Simulation summary

crystal & space group & method & formation energy [eV per atom] & measured \\
\hline
HfVTe4 & C2/m & r2SCAN+rVV10 & -0.7 & - \\
ScMg$_5$ & #12 & r2SCAN & 0.0 & - \\
NaCaTmBr$_6$ & #163 & r2SCAN+rVV10 & -2.1 & - \\
Ni$_2$ZnSn & #225 & r2SCAN & -0.2 & - \\
K$_5$PtO$_2$Te & #123 & r2SCAN+rVV10 & -1.2 & - \\
PaS3 & P21/m & r2SCAN+rVV10 & -1.6 & - \\
RaWN$_3$ & #12 & r2SCAN & -0.7 & - \\
SmBiW$_2$O$_9$ & #62 & r2SCAN & -2.5 & - \\
YAu2 & Cmcm & r2SCAN & -0.8 & YAu2 (I4/mmm): formation enthalpy = -253.8 kJ/mol, or -0.8768 eV/atom (high-temperature direct synthesis calorimetry) \\
Ti$_2$Cu$_2$Zn & #139 & r2SCAN & -0.1 & - \\
K$_3$InNp$_2$O$_9$ & #164 & r2SCAN & -2.6 & - \\
Hf$_3$Ni$_4$Bi$_4$ & #121 & r2SCAN & -0.4 & - \\
Ba2ZnMoO6 & Fm-3m & r2SCAN & -2.6 & - \\
Sr$_2$TiNbO$_6$ & #12 & r2SCAN+U & -3.3 & - \\
Bi3InS6 & P21/m & r2SCAN+rVV10 & -0.5 & - \\
NbMoB2 & Pmc21 & r2SCAN & -0.7 & - \\
KSr$_2$PuBr$_8$ & #10 & r2SCAN+U & -2.2 & - \\
Y$_2$TiIr$_3$Si$_4$ & #115 & r2SCAN & -1.0 & - \\
Y$_2$TiRh$_2$ & #15 & r2SCAN & -0.7 & - \\
V$_3$Ga$_2$N & #213 & r2SCAN & -0.7 & - \\
Cs$_3$KPu$_2$Br$_9$ & #12 & r2SCAN+rVV10 & -2.0 & - \\
RaCuFeF$_7$ & #5 & r2SCAN+U & -2.9 & - \\
Sr$_3$AgAl$_4$ & #59 & r2SCAN & -0.3 & - \\
Y6RhGa2 & P-62m & r2SCAN & -0.5 & - \\
Li2HgPb & P4/mmm & r2SCAN & -0.3 & - \\
MnNiPtAl & #216 & r2SCAN & -0.7 & - \\
NiZnP & #216 & r2SCAN & -0.3 & - \\
V$_2$Si$_2$O$_7$ & #2 & r2SCAN+U & -2.8 & - \\
PbIn$_2$Br$_6$ & #146 & r2SCAN+rVV10 & -0.9 & - \\
La$_3$As$_2$O$_7$Br & #136 & r2SCAN & -2.8 & - \\
SrRu$_4$Sn$_6$ & #121 & r2SCAN & -0.3 & - \\
TlSrCeCl$_6$ & #163 & r2SCAN+U & -2.4 & - \\